Computed values

crystal & symmetry & method & remark & V/N [Å³ per atom] & expt. \\
\hline
Cu$_2$HgSnS$_4$ & #31 & GGA-PBEsol & - & 21 & - \\
TiNbCo$_2$Pt$_2$Al$_2$ & #21 & GGA-PBEsol & - & 14 & - \\
CaLaS$_2$ & #123 & r²SCAN & - & 24 & - \\
Au$_8$Ag$_2$InGa & #12 & r²SCAN & - & 18 & - \\
SrBi2HfSO5 & P1 & MACE-MPA-0 (machine-learned potential) & - & 18 & - \\
TiPd$_2$SiGe & #107 & r²SCAN & - & 16 & - \\
LiScTi$_2$O$_6$ & #26 & r²SCAN & - & 10 & - \\
Mn6Fe3Co2Ge & Cmmm & PET-OMat-S (machine-learned potential) & - & 12 & - \\
GeSeO & #144 & GGA-PBEsol & - & 21 & - \\
In$_4$Al$_2$P$_3$Sb$_3$ & #8 & GGA-PBEsol & - & 28 & - \\
ScZrZn$_2$ & #225 & LDA & - & 17 & - \\
Au$_4$Cu$_4$In & #87 & r²SCAN & - & 16 & - \\
BaAg2SiSe2Te2 & Fmm2 & HSE06 & - & 29 & - \\
Ba$_2$SnBi$_2$ & #127 & r²SCAN & - & 38 & - \\
Pb$_4$ZnCdSn$_2$Te$_8$ & #139 & GGA-PBEsol & - & 31 & - \\
SrAg$_2$Al$_2$ & #129 & r²SCAN & - & 22 & - \\
Pb2HfNbO6 & Fm-3m & rMS-RPBEl & - & 14 & - \\
Ag$_4$Cu & #15 & EAM (force field) & - & 16 & - \\
Mn5Os & P1 & GGA-PBEsol & - & 11 & - \\
half-Heusler TiCoAs & - & SevenNet-l3i5+D3(BJ) (machine-learned potential) & - & 14 & - \\
Sn$_2$BiSbSe$_4$S & #8 & GGA-PBEsol & - & 28 & - \\
Fe$_2$P & #62 & r²SCAN & doubtful: it relaxed to a cell whose proportions differ from the given one's by over 8% & 11 & Fe2P (P-62m): volume = 11.46 Å³/atom (295 K, diffraction) \\
Zr$_8$Pt$_2$InGa$_5$ & #139 & GGA-PBEsol & - & 18 & - \\
ZrMoHfTaC$_2$N$_2$ & #12 & GGA-PBEsol & - & 11 & - \\